## SnSTe (space group Pm, No. 6), atomically thin sheet, 2 monolayers
PBE+D3(BJ) results
remark: doubtful
work function: 5.5 eV

## TeMoO₆ (space group P4cc, No. 103)
RPBE results
formation energy: -1.2 eV/atom

## YB2, (11-20) film, about 12 Å thick
DFT (PBEsol) results
lattice constant a: 3.817 Å
lattice constant b: 5.668 Å
mean distance to the nearest neighbour: 2.059 Å
height between the outermost atoms: 10.06 Å

## (11-20) ZnSiN₂ surface (space group R3m, No. 160), d_slab = 4.6 Å
DFT (PBE) results
ionization potential: 5.5 eV

## VMo₂NbO₈ (space group Pmmm, No. 47)
DFT (PBE) results
remark: doubtful
density of states within about 0.4 eV of the Fermi level: 0.602 states/eV per atom

## In₂Ga₅AlN₈ (space group Pm, No. 6), V_N (q = 0) (site 8 of 8), 32-atom supercell, elemental reference states
MACE-MPA-0 (machine-learned potential) results
formation energy: 3.6 eV

## TaNb2Co8Al (space group Cm)
DFT (PBEsol) results
volume: 12 Å³/atom

## CdHg4ZnSe6 (space group Cm)
MACE-MPA-0 (machine-learned potential) results
formation energy: -0.4 eV/atom

## (100) MnP-type WP surface, d_slab = 8.5 Å
vdW-DF-C09 results
density of states within about 0.2 eV of the Fermi level: 0.537 states/eV per atom

## YSc₂In₂N₅ (space group R3m, No. 160)
vdW-DF-cx results
computed widest gap near the Fermi level: 0.714 eV
computed gap between filled and empty levels: 0.714 eV

## CdHgZnTe3, (010) film, about 9 Å thick ({100} on the underlying tetragonal axes)
HSE06@PBE results
ionization potential: 5.6 eV

## Cd4SSe2Te (space group Pm), neutral Cd interstitial, under -1% of biaxial strain in the (001) plane (on the ordered crystal's own axes), 32-atom cell, from the pure elements
vdW-DF-C09 results
remark: doubtful: it includes the strain energy of another functional's geometry
formation energy: 1.7 eV

## orthorhombic GeS, atomically thin sheet, 2 monolayers
vdW-DF-C09 results
electron affinity: 3.6 eV
experimental value: GeS (Pnma): electron affinity = 4.11 eV (photoemission ionisation energy minus band gap)

## (110) zinc-blende GaP surface, d_slab = 5.8 Å
PBE0@PBE results
computed band gap: 1.8 eV
experimental value: bulk GaP (cubic, F-43m): band gap = 2.26 eV (300 K)

## alpha-MgH2 (space group P42/mnm), Ga substituting for Mg, 1 in 16
DFT (PBEsol) results
computed widest gap near the Fermi level: 2.514 eV
computed gap between filled and empty levels: 0.000 eV

## hafnon (HfSiO₄), (110) surface plane, d_slab = 9.4 Å
AM05 results
ionization potential: 7.8 eV

## Si₂CGe (space group Pmm2, No. 25), B_Si (next to 2 Ge and 2 Si), 1-in-16 replacement
r2SCAN meta-GGA results
density of states within about 0.4 eV of the Fermi level: 0.107 states/eV per atom

## (110) CsCl-type CsI surface, d_slab = 9.9 Å
revPBE+D3 results
remark: doubtful: it includes the strain energy of another functional's geometry
surface energy: 0.2 J/m2

## InTe (space group Pnnm)
DFT (PBE) results
volume: 34 Å³/atom
experimental value: InTe (Fm-3m): volume = 29.22 Å³/atom (diffraction)

## CaHgAs (space group P-62m, No. 189)
revPBE+D3(BJ) results
density of states within about 0.4 eV of the Fermi level: 0.381 states/eV per atom

## Ag₄Al₃GaO₈ (space group R-3m, No. 166)
HSEsol results
computed band gap: 2.6 eV

## ZnSnCTe (space group R3m), neutral Te-on-Zn antisite, 28-atom cell, from the pure elements
DFT (PBE) results
remark: doubtful: it includes the strain energy of another functional's geometry
formation energy: 3.2 eV

## HfTiN (space group Cmmm, No. 65), V_Ti (q = 0), 24-site supercell
DFT-LDA results
density of states within about 0.4 eV of the Fermi level: 0.572 states/eV per atom

## Ga₃As₂Sb (space group P3m1, No. 156), V_Ga (q = 0) (site 2 of 6), 36-site supercell
DFT-LDA results
remark: doubtful: the moment doesn't fit the electron count, so bands are partly filled on this k-mesh
net spin moment of the cell: 0.776 μB
largest spin moment on one atom: 0.159 μB